| Crystal | Symmetry | System | experiment | Method | Remark | Electron affinity [eV] |
|---|---|---|---|---|---|---|
| AsPTe3 | C2/m | 2D sheet, 3-layer | - | HSE06@PBE | - | 4.02 |
| chalcopyrite CuAlS2 | I-42d | (110) surface, 9.4 Å film | - | r2SCAN meta-GGA | - | 3.97 |
| Ga2SeS | - | sheet | - | DFT (PBE) | doubtful | 3.89 |
| ordered CdS0.75Se0.25(010) slab | Cm | 8.5 Å thick film | - | PBE0@PBE | - | 3.76 |
| BN | P-6m2 | 2D sheet, 4-layer | BN (cubic, F-43m): electron affinity = -0.3 eV | r²SCAN+rVV10 | doubtful | 1.19 |
| ordered Hf0.5Ti0.5O2(100) slab | C2/m | 12.1 Å thick film | - | WC | - | 4.30 |
| wurtzite GaN(10-10) slab | - | 5.5 Å thick film | electron affinity = 4.06 eV ((10-10) face, scanning tunnelling spectroscopy in vacuum) | DFT (PBE) | - | 3.74 |
| TiSn2S4Se2 | Cm | 2D sheet, 2-layer | - | rVV10 | doubtful | 6.02 |
| theta-Al2O3(100) slab | - | 17.2 Å thick film | Al2O3 (amorphous): electron affinity = 3 eV | PBE+D3(BJ) | - | 2.57 |
| ordered Ga0.5Al0.5Sb(11-20) slab | P3m1 | 4.4 Å thick film | - | BLYP+D3 | - | 3.26 |
| α-AlH3(11-20) slab | - | 11.0 Å thick film | - | r2SCAN meta-GGA | - | 4.28 |
| ordered Ga0.5Al0.5N(11-20) slab | R3m | 4.7 Å thick film | - | DFT (PBE) | - | 4.03 |
| V4GaS8 | F-43m | (001) surface, 4.9 Å film | - | DFT (PBE) | - | 5.10 |
| ScSbSeTe2 | - | point defect Te_Se^{×} in a sheet, cell size N_atoms = 35 | - | r2SCAN meta-GGA | doubtful | 3.99 |
| Si2CGe(100) slab | Pmn21 | 6.9 Å thick film | - | DFT (PBE) | - | 4.44 |
| SnO | Pmn21 | 2D sheet, 3-layer | SnO (P4/nmm): electron affinity = 3.8 eV (printed film about 4 nm thick, UPS) | HSE06@PBE | - | 3.13 |
| InGaAs2 | P3m1 | (11-20) surface, 10.3 Å film | - | r2SCAN meta-GGA | - | 3.97 |
| corundum-type Rh2O3(0001) slab | - | 7.0 Å thick film | - | HSE06 hybrid DFT | doubtful: the step to a band edge, which was taken from another method's bands, may not hold here | 4.26 |
| Al2CTe(11-20) slab | R3m | 5.4 Å thick film | - | HSE06 hybrid DFT | doubtful: the step to a band edge, which was taken from another method's bands, may not hold here | 3.99 |
| InGa2AsSb2(11-20) slab | P3m1 | 8.6 Å thick film | - | DFT (PBEsol) | - | 3.97 |
| HfGeO4(100) slab | Cmmm | 16.5 Å thick film | - | r2SCAN meta-GGA | - | 6.48 |
| BiSb3SeTe5(010) slab | Cm | 4.3 Å thick film | - | revPBE | - | 3.43 |
| niningerite (MgS) | - | (001) surface, 10.4 Å thick film | - | BLYP | - | 2.47 |
| GeSiO4 | Cmmm | (100) surface, 9.2 Å film | - | WC | - | 5.63 |